Simulation summary

[PET-OMat-S (machine-learned potential)] Mn3Ni [Pm-3m] (remark: not the ground state): G_VRH = 90.61 GPa, isotropic Young's modulus in the Voigt–Reuss–Hill (VRH) scheme = 228.6 GPa, elastic stiffness c11 = 220.6 GPa, elastic stiffness c12 = 129.3 GPa, elastic stiffness c44 = 142.9 GPa
[PET-OMat-S (machine-learned potential)] ZrTa2Si6 [C222, No. 21]: G_VRH = 116.5 GPa, isotropic Young's modulus in the Voigt–Reuss–Hill (VRH) scheme = 281.8 GPa, polycrystalline Poisson's ratio ν (Hill average) = 0.209, polycrystalline longitudinal sound velocity = 6.502 km/s, v_t (polycrystal) = 3.944 km/s, θ_D^el = 522.6 K
[MACE-MPA-0 (machine-learned potential)] CuCd2Al [Pm, No. 6]: G_VRH = 16.78 GPa, isotropic Young's modulus in the Voigt–Reuss–Hill (VRH) scheme = 45.91 GPa, polycrystalline Poisson's ratio ν (Hill average) = 0.368, polycrystalline longitudinal sound velocity = 3.377 km/s, v_t (polycrystal) = 1.544 km/s, θ_D^el = 195.6 K
[DFT (PBE)] CdHgZnTe3 [P3m1, No. 156]: G_VRH = 14.40 GPa, isotropic Young's modulus in the Voigt–Reuss–Hill (VRH) scheme = 38.17 GPa, elastic stiffness c11 = 55.43 GPa, elastic stiffness c12 = 28.99 GPa, elastic stiffness c13 = 22.83 GPa, elastic stiffness c33 = 67.55 GPa
[GFN1-xTB (tight binding)] GeSi7 [Pm, No. 6], fixed PbSi7 cell: G_VRH = 38.66 GPa, isotropic Young's modulus in the Voigt–Reuss–Hill (VRH) scheme = 86.29 GPa, polycrystalline Poisson's ratio ν (Hill average) = 0.116, polycrystalline longitudinal sound velocity = 6.189 km/s, v_t (polycrystal) = 4.079 km/s
[PET-OMat-S (machine-learned potential)] WCrO4 [P-421m] (remark: doubtful: it relaxed to a cell whose proportions differ from the given one's by over 8%): G_VRH = 99.73 GPa, isotropic Young's modulus in the Voigt–Reuss–Hill (VRH) scheme = 257.6 GPa, polycrystalline Poisson's ratio ν (Hill average) = 0.291, polycrystalline longitudinal sound velocity = 6.789 km/s, v_t (polycrystal) = 3.683 km/s, θ_D^el = 545.4 K
[PET-OMat-S (machine-learned potential)] TiLi2Al [Fm-3m, No. 225]: G_VRH = 39.16 GPa, isotropic Young's modulus in the Voigt–Reuss–Hill (VRH) scheme = 94.10 GPa, elastic stiffness c11 = 75.44 GPa, elastic stiffness c12 = 41.08 GPa, elastic stiffness c44 = 67.31 GPa, polycrystalline Poisson's ratio ν (Hill average) = 0.202
[PET-OMat-S (machine-learned potential)] NbSiAs [P4/nmm, No. 129]: G_VRH = 94.77 GPa, isotropic Young's modulus in the Voigt–Reuss–Hill (VRH) scheme = 235.8 GPa, elastic stiffness c11 = 262.5 GPa, elastic stiffness c12 = 103.5 GPa, elastic stiffness c13 = 89.11 GPa, elastic stiffness c33 = 292.4 GPa
[PET-OMat-S (machine-learned potential)] CoPd2Si6 [I4/mmm, No. 139]: G_VRH = 29.91 GPa, isotropic Young's modulus in the Voigt–Reuss–Hill (VRH) scheme = 83.28 GPa, elastic stiffness c11 = 187.8 GPa, elastic stiffness c12 = 79.02 GPa, elastic stiffness c13 = 115.2 GPa, elastic stiffness c33 = 166.4 GPa
[PET-OMat-S (machine-learned potential)] HfTi5O6 [P-6]: G_VRH = 142.4 GPa, isotropic Young's modulus in the Voigt–Reuss–Hill (VRH) scheme = 349.9 GPa, elastic stiffness c11 = 375.2 GPa, elastic stiffness c12 = 111.6 GPa, elastic stiffness c13 = 137.7 GPa, elastic stiffness c33 = 412.8 GPa
[MACE-MPA-0 (machine-learned potential)] BaPbHf2O6 [Pmm2, No. 25]: G_VRH = 79.09 GPa, isotropic Young's modulus in the Voigt–Reuss–Hill (VRH) scheme = 202.4 GPa, polycrystalline Poisson's ratio ν (Hill average) = 0.279, polycrystalline longitudinal sound velocity = 5.366 km/s, v_t (polycrystal) = 2.969 km/s, θ_D^el = 401.5 K
[PET-OMat-S (machine-learned potential)] In2Ga2SbAs3 [R3m, No. 160]: G_VRH = 24.18 GPa, isotropic Young's modulus in the Voigt–Reuss–Hill (VRH) scheme = 61.94 GPa, elastic stiffness c11 = 78.60 GPa, elastic stiffness c12 = 30.69 GPa, elastic stiffness c13 = 27.60 GPa, elastic stiffness c33 = 96.47 GPa
[PET-OMat-S (machine-learned potential)] Hf2Zr2N3 [R3m, No. 160]: G_VRH = 94.84 GPa, isotropic Young's modulus in the Voigt–Reuss–Hill (VRH) scheme = 244.6 GPa, elastic stiffness c11 = 353.8 GPa, elastic stiffness c12 = 117.9 GPa, elastic stiffness c13 = 108.3 GPa, elastic stiffness c33 = 369.0 GPa
[PET-OMat-S (machine-learned potential)] ZrV3N4 [Cmmm] (remark: not the ground state): G_VRH = 139.6 GPa, isotropic Young's modulus in the Voigt–Reuss–Hill (VRH) scheme = 356.4 GPa, polycrystalline Poisson's ratio ν (Hill average) = 0.277, polycrystalline longitudinal sound velocity = 8.374 km/s, v_t (polycrystal) = 4.652 km/s, θ_D^el = 724.4 K
[DFT (PBEsol)] ZnSnO3 [R32]: G_VRH = 56.12 GPa, isotropic Young's modulus in the Voigt–Reuss–Hill (VRH) scheme = 151.7 GPa, elastic stiffness c11 = 273.4 GPa, elastic stiffness c12 = 153.8 GPa, elastic stiffness c13 = 110.7 GPa
[SevenNet-l3i5 (machine-learned potential)] Sr2Co5Cd5 [P-6m2]: G_VRH = 21.71 GPa, isotropic Young's modulus in the Voigt–Reuss–Hill (VRH) scheme = 57.79 GPa, elastic stiffness c11 = 76.68 GPa, elastic stiffness c12 = 35.74 GPa, elastic stiffness c13 = 46.21 GPa, elastic stiffness c33 = 119.8 GPa
[PET-OMat-S (machine-learned potential)] IrMoO5 [Amm2, No. 38]: G_VRH = 79.26 GPa, isotropic Young's modulus in the Voigt–Reuss–Hill (VRH) scheme = 207.3 GPa, polycrystalline Poisson's ratio ν (Hill average) = 0.307, polycrystalline longitudinal sound velocity = 6.611 km/s, v_t (polycrystal) = 3.486 km/s, θ_D^el = 488.7 K
[PET-MAD-S 1.6 (machine-learned potential)] Ge5Si9 [R3m, No. 160]: G_VRH = 49.75 GPa, isotropic Young's modulus in the Voigt–Reuss–Hill (VRH) scheme = 123.8 GPa, elastic stiffness c11 = 154.8 GPa, elastic stiffness c12 = 48.31 GPa, elastic stiffness c13 = 38.80 GPa, elastic stiffness c33 = 162.7 GPa
[SevenNet-l3i5 (machine-learned potential)] ScInO3 [R32, No. 155]: G_VRH = 64.44 GPa, isotropic Young's modulus in the Voigt–Reuss–Hill (VRH) scheme = 170.8 GPa, elastic stiffness c11 = 268.3 GPa, elastic stiffness c12 = 141.3 GPa, elastic stiffness c13 = 111.7 GPa, elastic stiffness c33 = 218.8 GPa
[rigid-ion Morse (force field)] Mg2SnGeO6 [R3, No. 146]: G_VRH = 78.97 GPa, isotropic Young's modulus in the Voigt–Reuss–Hill (VRH) scheme = 204.3 GPa, elastic stiffness c11 = 328.5 GPa, elastic stiffness c12 = 130.3 GPa, elastic stiffness c13 = 85.13 GPa, elastic stiffness c33 = 251.3 GPa
[DFT (PBE)] Ga3PAsSb [P3m1, No. 156], fixed In3PAsSb cell (remark: doubtful: the k-mesh, or the interpolation on it, may be too coarse): G_VRH = 19.28 GPa, isotropic Young's modulus in the Voigt–Reuss–Hill (VRH) scheme = 41.35 GPa, elastic stiffness c11 = 40.81 GPa, elastic stiffness c12 = 9.43 GPa, polycrystalline Poisson's ratio ν (Hill average) = 0.072, polycrystalline longitudinal sound velocity = 3.261 km/s
[PET-OMat-S (machine-learned potential)] HfSiC2 [R3m, No. 160]: G_VRH = 53.35 GPa, isotropic Young's modulus in the Voigt–Reuss–Hill (VRH) scheme = 144.0 GPa, elastic stiffness c11 = 272.7 GPa, elastic stiffness c12 = 85.85 GPa, elastic stiffness c13 = 95.72 GPa, elastic stiffness c33 = 343.9 GPa
[SevenNet-l3i5 (machine-learned potential)] MnNiV2O7 [C2, No. 5] (remark: not the ground state): G_VRH = 33.40 GPa, isotropic Young's modulus in the Voigt–Reuss–Hill (VRH) scheme = 90.75 GPa
[rev-vdW-DF2] BP [P-6m2, No. 187]: G_VRH = 47.15 GPa, isotropic Young's modulus in the Voigt–Reuss–Hill (VRH) scheme = 116.0 GPa, elastic stiffness c11 = 403.6 GPa, elastic stiffness c12 = 110.9 GPa, elastic stiffness c13 = -1.02 GPa; vs observed: BP (F-43m): shear modulus = 136 GPa, Young's modulus = 362 GPa (polycrystal, nanoindentation)